DFT results

At the r2SCAN level, wolframite-type gallium tantalate [P2/c] (biaxial ε_∥ = +2.4%, (001) plane) shows a volume of 11 Å³/atom. At the PET-OMat-S (machine-learned potential) level, NaAuC2 [P4/mmm] shows a volume of 19 Å³/atom. At the PBEsol level, beta-cristobalite silica [I-42d] (biaxial ε_∥ = +1.6%, (001) plane) shows a volume of 16 Å³/atom. In experiments on unstrained SiO2 (P3221), the volume is 12.56 Å³/atom (298 K, diffraction). According to PBEsol, PbTe [P63/mmc] has a volume of 41 Å³/atom. Experimentally, PbTe (Fm-3m) has a volume of 33.73 Å³/atom (diffraction). At the PBEsol level, BaSr2Sc4O9 [R-3m] shows a volume of 14 Å³/atom. At the PET-OMAD-S (machine-learned potential) level, ZrBiSe [C2/m] shows a volume of 24 Å³/atom. According to r2SCAN, AuAg5 [P4/mmm] has a volume of 17 Å³/atom. According to PBEsol, Bi2O2S [P-3m1] (-2% biaxial strain in the (0001) plane) has a volume of 18 Å³/atom.